First-principles data

Compound  Space group  System  Functional  Remark  Result  measured
ZnMgCl<sub>2</sub>  C2/m  -  GGA-PBEsol  doubtful: it relaxed to a cell whose proportions differ from the given one's by over 8%  Γ-point frequency of the computational cell's topmost phonon branch 375.4 cm^-1  -
MgSrBa<sub>2</sub>  P4/mmm  -  GGA-PBEsol  -  E<sub>form</sub> -0.03 eV/atom  -
Mo4SiCN2  Pmm2  -  r²SCAN  -  E<sub>form</sub> -0.16 eV/atom  -
SrHSI  P6<sub>3</sub>mc  -  HSE  -  lowest ω<sub>opt</sub>(Γ) (< 0 if imaginary) 31.23 cm^-1  -
In<sub>2</sub>Al<sub>2</sub>As<sub>3</sub>Bi  R3m  -  HSE  -  cell volume per atom 27.7 Å³/atom  -
GaPd<sub>2</sub>Y  Fm-3m  -  GGA-PBEsol  -  E<sub>form</sub> -0.80 eV/atom  -
Zn<sub>2</sub>CuAg  Pmmn  -  GGA-PBEsol  -  bulk modulus B 122 GPa  -
Cd<sub>3</sub>MgO<sub>4</sub>  P-43m  -  HSE12  -  theoretical bandgap energy 2.27 eV  -
GaInN<sub>2</sub>  P3m1  uniaxial ε_[0001] = -3%, ε<sub>⊥</sub> = 0  GGA-PBEsol  without LO-TO splitting  highest phonon wavenumber at q = 0 (without LO–TO splitting) 676 cm^-1  -
Hf<sub>2</sub>GeS<sub>4</sub>Se<sub>2</sub>  Cm  uniaxial ε_[010] = -1.5%, ε<sub>⊥</sub> = 0  rVV10  -  strain energy 2.087 meV per atom; longitudinal stress in uniaxial tension (+) or compression (−) -1.895 GPa  -
AlScN<sub>2</sub>  R3m  +2% isotropic strain within the (0001) plane  r²SCAN  -  lattice parameter along the a axis 3.324 angstrom; cell length c 16.07 angstrom; ρ<sub>calc</sub> 3.238 g/cm³; average nearest-neighbour interatomic distance 1.960 angstrom; shortest N nearest-neighbour distance 1.887 angstrom; longest N–neighbour distance in the first coordination sphere 2.139 angstrom  -
Cs2GeCl5Br  I4mm  -  r²SCAN  doubtful  direction-averaged hole mass m<sub>h</sub> (harmonic mean) 1.570 m_0  -
InNb<sub>2</sub>  I4/mmm  -  WC  -  electronic density of states near the Fermi level (within about 0.2 eV) 0.899 states/eV per atom; mean Fermi speed 3.239 10⁵ m/s  -
NbS<sub>2</sub>IBr  P-1  -  rev-vdW-DF2  -  theoretical bandgap energy 1.34 eV  -
KGeAs  P3m1  -  PBEsol on HSE06 bands+SOC  -  electron mobility averaged over all directions at 300 K 1673 cm²/(V s); electron mobility in the ab plane at 300 K 1927 cm²/(V s); mobility of electrons parallel to the c axis at T = 300 K 1164 cm²/(V s); orientation-averaged mobility of holes at 300 K 134.2 cm²/(V s); hole drift mobility μ<sub>p</sub> (⊥ c, T = 300 K) 58.01 cm²/(V s); c-axis hole mobility at 300 K 286.6 cm²/(V s)  -
scheelite-type calcium molybdate  -  uniaxial [110] strain of -1.5%  r²SCAN0  -  theoretical minimum vertical band gap 6.081 eV  unstrained CaMoO4 (I41/a): band gap = 4.76 eV (single crystal, optical absorption edge)